Relaxed structures from a DFT study of Fe on C's site in C (Fd-3m)

They can include metastable forms and reference structures, such as a clean host or a free molecule. Learned potentials proposed many of the starting structures, and made any amorphous part.

A periodic cell (C127Fe, charge -2), relaxed in DD-RSH-CAM with forces of up to 0.36 eV/Å left:
128
Lattice="7.1195 -7.1195 0 7.1195 0 7.1195 0 -7.1195 7.1195" pbc="T T T"
C 4.879 -3.991 1.324
C 3.134 -2.245 1.327
C 6.552 -5.701 1.425
C 1.468 -0.601 1.494
C 5.758 -6.658 2.243
C 4 -4.894 2.224
C 2.223 -3.12 2.226
C 7.588 -8.482 2.252
C 6.677 -7.563 3.112
C 4.878 -5.794 3.129
C 8.453 -5.792 3.111
C 3.112 -4.007 3.11
C 6.679 -3.994 3.124
C 1.322 -2.247 3.138
C 4.896 -2.224 3.113
C 3.135 -0.437 3.136
C 7.57 -10.234 4.004
C 5.785 -8.451 4.003
C 9.344 -8.456 4.01
C 4.005 -6.669 3.999
C 7.561 -6.674 4.003
C 2.224 -4.891 3.996
C 5.78 -4.894 4.006
C 4.002 -3.115 4.004
C 6.674 -9.344 4.892
C 4.893 -7.565 4.893
C 8.453 -7.564 4.895
C 3.136 -5.793 4.87
C 6.674 -5.785 4.895
C 10.234 -5.785 4.892
C 1.324 -3.979 4.869
C 4.897 -4.005 4.895
C 8.454 -4.003 4.893
C 3.113 -2.221 4.897
C 6.679 -2.234 4.883
C 4.879 -0.435 4.881
C 7.59 -11.984 5.753
C 5.786 -10.235 5.786
C 9.344 -10.227 5.781
C 4.001 -8.451 5.789
C 7.561 -8.454 5.784
C 11.119 -8.454 5.784
C 5.781 -6.675 5.784
C 9.34 -6.674 5.783
C 2.249 -6.646 5.753
C 4.009 -4.892 5.78
C 7.562 -4.893 5.784
C 5.781 -3.116 5.783
C 1.48 -5.621 6.505
C 6.555 -0.53 6.588
C 6.677 -11.127 6.674
C 4.894 -9.347 6.673
C 8.454 -9.342 6.673
C 3.112 -7.561 6.678
C 6.673 -7.565 6.674
C 10.232 -7.563 6.674
C 4.895 -5.784 6.673
C 8.453 -5.784 6.673
C 12.011 -5.785 6.675
C 3.136 -3.983 6.681
C 6.674 -4.004 6.675
C 10.235 -4.003 6.674
C 4.88 -2.239 6.683
C 8.452 -2.22 6.681
C 9.368 -11.985 7.535
C 12.878 -8.47 7.546
Fe 7.651 -13.786 7.56
C 5.76 -11.999 7.582
C 4.004 -10.237 7.57
C 7.562 -10.237 7.562
C 11.123 -10.229 7.558
C 2.247 -8.48 7.595
C 5.781 -8.455 7.564
C 9.341 -8.454 7.564
C 4 -6.674 7.564
C 7.561 -6.675 7.564
C 11.121 -6.675 7.564
C 5.782 -4.894 7.564
C 9.341 -4.893 7.563
C 7.562 -3.112 7.564
C 8.452 -11.128 8.447
C 6.674 -9.345 8.452
C 10.233 -9.345 8.455
C 4.895 -7.564 8.454
C 8.454 -7.564 8.454
C 12.012 -7.563 8.453
C 3.113 -5.788 8.45
C 6.673 -5.784 8.454
C 10.233 -5.784 8.452
C 4.894 -4.002 8.453
C 8.453 -4.006 8.454
C 6.677 -2.222 8.452
C 11.121 -12.017 9.34
C 5.779 -10.232 9.343
C 9.336 -10.236 9.34
C 12.904 -10.232 9.34
C 4.008 -8.456 9.347
C 7.561 -8.455 9.343
C 11.12 -8.451 9.341
C 5.782 -6.674 9.345
C 9.342 -6.674 9.342
C 7.561 -4.894 9.344
C 9.367 -13.825 9.371
C 7.541 -12.006 9.355
C 10.231 -11.127 10.231
C 8.453 -9.345 10.234
C 12.013 -9.343 10.233
C 6.675 -7.564 10.234
C 10.233 -7.564 10.235
C 4.893 -5.784 10.235
C 8.454 -5.785 10.231
C 6.673 -4.003 10.233
C 11.125 -13.801 11.127
C 9.337 -12.018 11.122
C 12.905 -12.016 11.124
C 7.555 -10.234 11.124
C 11.12 -10.235 11.123
C 5.779 -8.453 11.121
C 9.337 -8.452 11.126
C 7.561 -6.672 11.125
C 12.014 -11.125 12.014
C 10.232 -9.342 12.016
C 8.452 -7.557 12.015
C 6.677 -5.784 12.016
C 12.878 -13.81 12.887
C 11.119 -12.017 12.905
C 9.337 -10.231 12.908
C 7.542 -8.463 12.893
